Calculated properties

C54 RuAl2
functional: PBEsol
volume: 13.7 Å³ per atom

sodium lithium antimonide (Na2LiSb) (P6_3/mmc, No. 194)
functional: PET-OMat-S (machine-learned potential)
volume: 26.2 Å³ per atom

ordered RbIBr0.5Cl0.5 (Cm, No. 8), 1:1 superlattice
functional: MACE-MPA-0 (machine-learned potential)
volume: 47.3 Å³ per atom

La4Sc (I4/m)
functional: PET-MAD-S 1.6 (machine-learned potential)
remark: doubtful: it relaxed to a cell whose proportions differ from the given one's by over 8%
volume: 33.6 Å³ per atom

cadmium bromide (CdBr3) (C2, No. 5)
functional: r2SCAN
remark: doubtful: it relaxed to a cell whose proportions differ from the given one's by over 8%
volume: 35.6 Å³ per atom

magnesium palladium telluride (MgPdTe) (F-43m, No. 216)
functional: MS1
volume: 21.1 Å³ per atom

scandium aluminum silicide (ScAl2Si) (Cmcm, No. 63)
functional: HSE06
volume: 17.0 Å³ per atom

V5Pd intermetallic (Cmmm, No. 65), at 1.5 GPa
functional: MEAM (force field)
remark: doubtful: it relaxed to a cell whose proportions differ from the given one's by over 8%
volume: 14.0 Å³ per atom

CaAl2Si2-type BaMg2As2
functional: N12
volume: 26.1 Å³ per atom

Pt3Au2 (P-3m1)
functional: r2SCAN
volume: 16.1 Å³ per atom

sodium silver gold fluoride (Na3Ag2AuF6) (C2/m, No. 12), biaxially strained by +1.6% in the (001) plane
functional: MS-PBEl
volume: 16.6 Å³ per atom

NbMoSe2Te2 (P3m1, No. 156)
functional: vdW-DF
remark: doubtful
volume: 27.1 Å³ per atom

cesium gold bromide (Cs4AuBr3) (Cmmm, No. 65)
functional: BEEF-vdW
volume: 52.7 Å³ per atom

ZnZrIrNi intermetallic (F-43m, No. 216)
functional: PBEsol
volume: 14.7 Å³ per atom

Cd5SSe4 (R3m)
functional: Stillinger-Weber (force field)
volume: 27.1 Å³ per atom

Ta (Im-3m)
functional: PBEsol
volume: 17.7 Å³ per atom
experiment: volume 18.01 Å³/atom (diffraction)

LuScIn2 intermetallic (P4/mmm, No. 123)
functional: r2SCAN
volume: 23.4 Å³ per atom

HfRhNiSn intermetallic (F-43m, No. 216)
functional: PBEsol
volume: 15.9 Å³ per atom

cadmium gallium oxide (CdGa2O4) (P-42m, No. 111), biaxially strained by +1.2% in the (001) plane
functional: mBEEF
volume: 14.6 Å³ per atom

francium rubidium hydride (Fr2RbH3) (I4/mmm, No. 139), biaxially strained by -3% in the (100) plane
functional: PET-MAD-S 1.6 (machine-learned potential)
volume: 30.6 Å³ per atom

MgHgZnS3 (Cm)
functional: PET-OMAD-S (machine-learned potential)
volume: 22.2 Å³ per atom

Al2CS (I-42d)
functional: r2SCAN
volume: 15.2 Å³ per atom

zinc nitride (ZnN) (F-43m, No. 216)
functional: BEEF-vdW
volume: 12.4 Å³ per atom

YRuPO (P4/nmm)
functional: r2SCAN
volume: 15.6 Å³ per atom

Zr5Ru3 intermetallic (P4/mmm, No. 123), uniaxial [110] strain of -2.25%
functional: LDA
volume: 17.6 Å³ per atom

In3Si2Bi2 (C2/m)
functional: LDA
volume: 25.7 Å³ per atom

BeCdSeTe (Pmm2)
functional: r2SCAN
volume: 25.4 Å³ per atom

CuAsS (P-3m1, No. 164), biaxially strained by -1.6% in the (10-10) plane
functional: r2SCAN+SOC
volume: 18.9 Å³ per atom
experiment: unstrained CuAsS (Pnma): volume 19.35 Å³/atom (298 K, diffraction)

tungsten molybdenum vanadium carbide (WMoVC3) (P-6, No. 174)
functional: PBEsol
volume: 9.8 Å³ per atom

Si5C (P3m1, No. 156)
functional: GFN1-xTB (tight binding)
volume: 18.3 Å³ per atom

scandium zirconium mercury nitride (ScZr2HgN) (P4/mmm, No. 123)
functional: PET-OMat-S (machine-learned potential)
volume: 18.0 Å³ per atom

Hg3S2Se (P63mc)
functional: PBEsol
volume: 26.5 Å³ per atom